BP (Fmm2, orthorhombic) | DFT (LDA) | V/N 16.0 Å³/atom [measured: BP (F-43m): volume 11.77 Å³/atom (diffraction)]
ordered Ga₃.₅Al₀.₅NSb₃ (R3m, rhombohedral) | HSE03 | calculated band gap 0.00 eV
luzonite-type In₀.₇₅Ga₀.₂₅As (P-43m, cubic), -1.5% biaxial strain in the (001) plane | DFT-HSE06 | calculated direct gap E_g,dir 0.605 eV [measured: unstrained In0.75Ga0.25As (alloy, F-43m): band gap 0.57 eV (12 K, band-to-band photoluminescence peak)]
double perovskite AgBr₆Cs₂Sb (Fm-3m, cubic) | DFT-PBE | directionally averaged hole effective mass (harmonic mean) 0.378 mₑ | shear modulus (VRH average) 7.58 GPa | VRH Young's modulus 20.31 GPa | elastic modulus C11 32.35 GPa | elastic modulus C12 15.52 GPa
indium lithium sulfide InLi₃S₂ (Cmme, orthorhombic) | DFT-PBEsol | ρ_calc 2.196 g cm⁻³ | avg. NN distance r_NN 2.361 angstrom | lattice parameter along the a axis 6.985 angstrom | b 9.104 angstrom | unit-cell edge length c 9.501 angstrom | average first-shell bond length around the S site 2.348 angstrom
iron cobalt zinc silicide FeCoZnSi (F-43m, cubic), at 3 GPa | BLYP | magnetic moment per atom 0.90 μB/atom
intermetallic HfW (P4/mmm, tetragonal) | MS2 | calculated band gap 0.00 eV
L12 GeNi₃ (Pm-3m, cubic) | DFT-PBE | V/N 11.4 Å³/atom
ordered Na₀.₄Li₀.₆F (I4/mmm, tetragonal) | DFT-PBEsol | electron effective mass 0.78 mₑ
TlBiS2 (R-3m) | r2SCANh | calculated direct gap E_g,dir 1.103 eV [measured: band gap 0.4 eV]
Al₄As₃Ga₂Sb₃ (Cm, monoclinic) | HSE06@PBE | calculated band gap 1.00 eV
diamond cubic Si | SCAN | bulk elastic modulus 97 GPa [measured: bulk modulus 98 GPa (diamond)]
bismuth titanium oxide BiTiO₃ (R3m, rhombohedral) | DFT (LDA) (remark: doubtful: it includes the strain energy of another functional's geometry) | heat of formation -2.49 eV/atom
intermetallic Mo₂NiAl (Fm-3m, cubic), at 6 GPa | SevenNet-l3i5 (machine-learned potential) | V/N 14.1 Å³/atom
Pd2Si (Fm-3m), +1.5% biaxial strain in the (001) plane | DFT-PBE | V/N 15.8 Å³/atom [measured: unstrained Pd2Si (P-62m): volume 13.94 Å³/atom (diffraction)]
tungsten molybdenum nitride WMo₂N₃ (P-3m1, trigonal), +1.6% biaxial strain in the (0001) plane, other dimensions held | PET-MAD-S 1.6 (machine-learned potential) | strain-induced change in total energy 10.54 meV per atom | half-trace of the in-plane stress tensor (compression negative) 10.32 GPa
Ni2Si (Pnma), -3% biaxial strain in the (001) plane | DFT-PBEsol | electronic density of states near the Fermi level (within about 0.4 eV) 0.423 states/eV per atom | strain-induced change in total energy 20.74 meV per atom | half-trace of the in-plane stress tensor (compression negative) -10.22 GPa
FeLaO₆Sb₂ (R3, rhombohedral), at 2.5 GPa | DFT-PBEsol | lattice parameter along the a axis 5.906 angstrom | unit-cell edge length c 13.69 angstrom | ρ_calc 6.437 g cm⁻³ | avg. NN distance r_NN 2.061 angstrom | minimum first-shell distance around O 2.008 angstrom | first-shell O bond distance (max.) 2.274 angstrom
ordered Sn₀.₂₅Si₀.₂₅Ge₀.₅ (P-4m2, tetragonal), -2% uniaxial strain along [100] | DFT (LDA) (remark: without LO-TO splitting) | ω_max(Γ) 372 cm^-1
intermetallic Ti₄Co₇Al₆ (Im-3m, cubic) | DFT-PBEsol | heat of formation -0.37 eV/atom
Ba2NF (P-3m1), +1.5% biaxial strain in the (0001) plane | HSE06@PBE | calculated band gap 2.48 eV
vanadium lead germanide V₆PbGe (P-6m2, hexagonal) | TPSS (remark: doubtful: it includes the strain energy of another functional's geometry) | heat of formation 0.04 eV/atom
molybdenum iron nitride Mo₃FeN₄ (P2/m, monoclinic) | DFT-PBEsol | electronic density of states near the Fermi level (within about 0.2 eV) 0.598 states/eV per atom | spin polarisation in the vicinity of the Fermi level 2.26 % | max. atomic spin moment m_s 2.582 μB
cubic perovskite AlLaO₃, +1.6% biaxial strain in the (001) plane | DFT-PBEsol | ρ_calc 6.488 g cm⁻³ | avg. NN distance r_NN 2.047 angstrom | minimum first-shell distance around O 1.865 angstrom | first-shell O bond distance (max.) 1.916 angstrom | lattice strain Δd/d_0 of the (001) planes -1.111 % [measured: unstrained AlLaO3 (rhombohedral perovskite, R-3c): density 6.51 g/cm³]